First-principles data

At the r²SCAN+rVV10 level, BiCl$_6$LiPb (space group P$\bar{3}$1c) shows an electrons per atom (filled shells, Cl 3p) of 5.5 and a band centre from the valence band top (filled shells, Cl 3p) of -2.13 eV. At the r²SCAN+rVV10 level, AuBiCa (space group R3m) shows a volume of 27.0 Å³/atom. In experiments on AuBiCa (F-43m), the volume is 26.80 Å³/atom (diffraction). According to r²SCAN, Hf$_3$Mn$_2$S$_8$ (space group C2/m) has a mean Bader basin volume (Mn) of 12.5 Å³, a mean Bader basin volume (Hf) of 12.2 Å³ and a mean Bader basin volume (S) of 27.2 Å³. According to r²SCAN, Sr2BiZrO6 (space group P21/c) has a field gradient Vzz (Sr) of -5.14 ×10²¹ V/m², a field gradient's asymmetry (Sr) of 0.07, a quadrupole coupling size (Sr) of 37.9 MHz, a highest NQR line (Sr) of 6.31 MHz, a field gradient Vzz (Bi) of 3.58 ×10²¹ V/m² and a field gradient's asymmetry (Bi) of 0.96. According to r²SCAN+rVV10 shifted to the HSE06 gap, SrMg2Br6 (space group P-31m) has a refractive index at long wavelengths of 1.80, an electronic permittivity of 3.26, a refractive index at 589 nm of 1.84, a birefringence at long wavelengths of 0.007, a birefringence at 589 nm of 0.008 and a Abbe number of 36. At the r²SCAN+rVV10 level, Na3GdI6 (space group C2) shows an energy above hull of 8 meV/atom, a cohesive energy of 3.15 eV/atom, a density of 4.35 g/cm³ and a formation energy with spin-orbit coupling of -1.497 eV/atom. According to r²SCAN, PtRuTi$_2$ (space group P4/mmm) has a permittivity at 633 nm (ε1) of 5.0 and a permittivity at 633 nm (ε2) of 22. According to r²SCAN, AuZn2 (space group Cmcm) has a width of hyperbolic range of 0.00 eV and a mean interband ε2 from 800 to 2500 nm of 25. At the r²SCAN level, Al$_5$InSr$_5$ (space group P$\bar{6}$m2) shows a formation energy of -0.34 eV/atom. According to r²SCAN+rVV10, Br$_9$Ca$_2$Cs$_3$Tl (space group P$\bar{3}$m1) has a distance to the next valence band of its spin of 1.16 eV. According to r²SCAN shifted to the HSE06 gap, AgPS$_3$ (space group C2/m) has a refractive index at 589 nm (along b) of 2.42, a refractive index at 589 nm (along c) of 2.57 and a refractive index at 589 nm (perpendicular to the bc plane) of 2.71. At the r²SCAN+rVV10 level, RbBa4Sb3O (space group I4/mcm) shows an elastic constant (C11) of 56.5 GPa, an elastic constant (C12) of 12.2 GPa, an elastic constant (C13) of 16.4 GPa, an elastic constant (C33) of 50.6 GPa, an elastic constant (C44) of 18.8 GPa and an elastic constant (C66) of 14.3 GPa. At the r²SCAN level, ordered Cs$_{0.5}$Na$_{0.5}$N$_2$ (space group I4$_1$/amd) shows a nearest neighbours (N–N) of 1.17 Å, a nearest neighbours (Na–N) of 2.51 Å and a nearest neighbours (Cs–N) of 3.14 Å. According to r²SCAN, K2Bi(CO3)(PO4) (space group P21/m) has an electron density of states mass of 3.6 m_e, an effective density of conduction states at 300 K of 1.7e+20 per cm³, a distance to the next conduction band of 0.00 eV, a hole mass of 1.5 m_e, a hole density of states mass of 7.2 m_e and an effective density of valence states at 300 K of 4.8e+20 per cm³. According to r²SCAN, Mg$_2$N$_4$NpSc (space group P2/m) has a site moments (Np) of 1.83 μB. According to HSE06, B$_2$MoO$_6$Sr (space group R$\bar{3}$) has a calculated band gap of 1.73 eV.